Task: estimate the r²SCAN+D3(BJ) result for Cu2InGaO4 (P-3m1).
Answer: frequency of the lowest Γ-point optical mode (negative values denote imaginary frequencies) 43.08 cm^-1

Task: estimate the MACE-MPA-0 (machine-learned potential) result for CrTaO4 (Cmmm) (-2% biaxial strain in the (001) plane).
Answer: frequency of the lowest Γ-point optical mode (negative values denote imaginary frequencies) 56.93 cm^-1

Task: estimate the DFT-PBE result for SnGeO4 (Cmmm) (-1.5% uniaxial strain along [010]).
Answer: frequency of the lowest Γ-point optical mode (negative values denote imaginary frequencies) 118.0 cm^-1

Task: estimate the DFT-PBEsol result for spinel MgGa2O4 (-3% biaxial strain in the (001) plane, other dimensions held).
Answer: frequency of the lowest Γ-point optical mode (negative values denote imaginary frequencies) 128.3 cm^-1, orientationally averaged electronic relative permittivity εr,∞ 3.581, mean long-wavelength refractive index 1.892 and Δn (ne − no) 0.004
Experimentally, unstrained MgGa2O4 (spinel, Fd-3m) has a refractive index of 2 (single crystal, at 300 nm, ellipsometry).

Task: estimate the PET-OMat-S (machine-learned potential) result for Hg6S5Te (P3m1).
Answer: frequency of the lowest Γ-point optical mode (negative values denote imaginary frequencies) 15.63 cm^-1

Task: estimate the DFT-PBE result for Cd2HgSSe2 (I-4m2).
Answer: frequency of the lowest Γ-point optical mode (negative values denote imaginary frequencies) 25.82 cm^-1

Task: estimate the rev-vdW-DF2 result for BN (Fmm2) (-3.6% biaxial strain in the (010) plane).
Answer: frequency of the lowest Γ-point optical mode (negative values denote imaginary frequencies) 714.2 cm^-1

Task: estimate the DFT-PBE result for CSnO4 (P21).
Answer: frequency of the lowest Γ-point optical mode (negative values denote imaginary frequencies) 99.77 cm^-1

Q: What does PET-OMAD-S+D3(BJ) (machine-learned potential) give for W2Mo2S7Se (Pm)?
A: The frequency of the lowest Γ-point optical mode (negative values denote imaginary frequencies) is 34.60 cm^-1.

Q: What does DFT-PBEsol give for Hg2SSe (P-4m2)?
A: The frequency of the lowest Γ-point optical mode (negative values denote imaginary frequencies) is 19.00 cm^-1.

Q: What does CHGNet 0.3.0 (machine-learned potential) give for 2H-LiNbS2?
A: The frequency of the lowest Γ-point optical mode (negative values denote imaginary frequencies) is 39.95 cm^-1.

Task: estimate the rigid-ion Morse (force field) result for Mg4Zn3O7 (R-3m).
Answer: frequency of the lowest Γ-point optical mode (negative values denote imaginary frequencies) 83.71 cm^-1

Q: What does DFT-PBEsol give for antifluorite K2Se (Fm-3m) (+3% biaxial strain in the (001) plane, other dimensions held)?
A: The frequency of the lowest Γ-point optical mode (negative values denote imaginary frequencies) is 106.1 cm^-1, the orientationally averaged electronic relative permittivity εr,∞ is 3.356, the mean long-wavelength refractive index is 1.832 and the Δn (ne − no) is -0.001.

Q: What does DFT-PBEsol give for GaBAs2 (R3m)?
A: The frequency of the lowest Γ-point optical mode (negative values denote imaginary frequencies) is 78.86 cm^-1.

Q: What does MACE-MPA-0 (machine-learned potential) give for InGaNSb (Pmm2) (remark: doubtful: it relaxed to a cell whose proportions differ from the given one's by over 8%)?
A: The frequency of the lowest Γ-point optical mode (negative values denote imaginary frequencies) is 68.72 cm^-1.

Task: estimate the DFT-PBEsol result for low cristobalite (SiO2) (+1.2% uniaxial strain along [100]).
Answer: frequency of the lowest Γ-point optical mode (negative values denote imaginary frequencies) 41.08 cm^-1, orientationally averaged electronic relative permittivity εr,∞ 2.235 and mean long-wavelength refractive index 1.495
Measurements on unstrained SiO2 (P41212) find an electronic permittivity of 2.2 (along c). Measurements on unstrained SiO2 (low cristobalite, P41212) find a refractive index of 1.486 (at 589 nm, mean refractive index over directions).

Task: estimate the PET-MAD-S 1.6 (machine-learned potential) result for a 2D slab of Ga2SeTe2 (on the lattice of Sb2SeTe2).
Answer: frequency of the lowest Γ-point optical mode (negative values denote imaginary frequencies) -96.81 cm^-1

Task: estimate the EAM (force field) result for FeCoNi (Amm2).
Answer: frequency of the lowest Γ-point optical mode (negative values denote imaginary frequencies) 99.35 cm^-1

Task: estimate the r²SCAN+rVV10 result for InS (P-6m2).
Answer: frequency of the lowest Γ-point optical mode (negative values denote imaginary frequencies) 23.11 cm^-1

Q: What does DFT-PBE give for GaAlO3 (R-3) (+0.8% biaxial strain in the (0001) plane)?
A: The frequency of the lowest Γ-point optical mode (negative values denote imaginary frequencies) is 165.1 cm^-1.

Task: estimate the PET-OMAD-S (machine-learned potential) result for Zn2STe (P-4m2) (-1.5% biaxial strain in the (110) plane).
Answer: frequency of the lowest Γ-point optical mode (negative values denote imaginary frequencies) 65.25 cm^-1

Q: What does PET-OMAD-S (machine-learned potential) give for TaNbW2 (F-43m) (at 3 GPa)?
A: The frequency of the lowest Γ-point optical mode (negative values denote imaginary frequencies) is 149.4 cm^-1.

Q: What does PBE+D3(BJ) give for Mg2AsBr (R3m)?
A: The frequency of the lowest Γ-point optical mode (negative values denote imaginary frequencies) is 46.51 cm^-1.

Q: What does DFT-PBEsol give for Cu2O (Pn-3m) (+4.5% biaxial strain in the (001) plane)?
A: The frequency of the lowest Γ-point optical mode (negative values denote imaginary frequencies) is 56.96 cm^-1.

Q: What does PET-MAD-S 1.6 (machine-learned potential) give for SnSi5 (P3m1)?
A: The frequency of the lowest Γ-point optical mode (negative values denote imaginary frequencies) is 68.52 cm^-1.

Task: estimate the PET-OMat-S (machine-learned potential) result for RuNi (P4/mmm) (+1.5% uniaxial strain along [100]).
Answer: frequency of the lowest Γ-point optical mode (negative values denote imaginary frequencies) 179.3 cm^-1

Task: estimate the DFT-r2SCAN result for SnTiSi2O8 (Cmmm).
Answer: frequency of the lowest Γ-point optical mode (negative values denote imaginary frequencies) 148.5 cm^-1

Task: estimate the DFT-PBE result for cubic perovskite PbSnO3 (remark: doubtful).
Answer: frequency of the lowest Γ-point optical mode (negative values denote imaginary frequencies) -111.7 cm^-1

Q: What does DFT (LDA) give for Na6SbBi (P-6m2) (-1% uniaxial strain along [0001])?
A: The frequency of the lowest Γ-point optical mode (negative values denote imaginary frequencies) is 38.71 cm^-1.

Q: What does MACE-MPA-0 (machine-learned potential) give for In3Ag5O4 (C2/m)?
A: The frequency of the lowest Γ-point optical mode (negative values denote imaginary frequencies) is -53.13 cm^-1.

Q: What does MACE-MPA-0 (machine-learned potential) give for Li2AgBi (Cmcm)?
A: The frequency of the lowest Γ-point optical mode (negative values denote imaginary frequencies) is 16.99 cm^-1.

Task: estimate the DFT-PBEsol result for antifluorite Rb2S (at 3 GPa).
Answer: frequency of the lowest Γ-point optical mode (negative values denote imaginary frequencies) 98.07 cm^-1, orientationally averaged electronic relative permittivity εr,∞ 3.375, mean long-wavelength refractive index 1.837 and Δn (ne − no) 0.000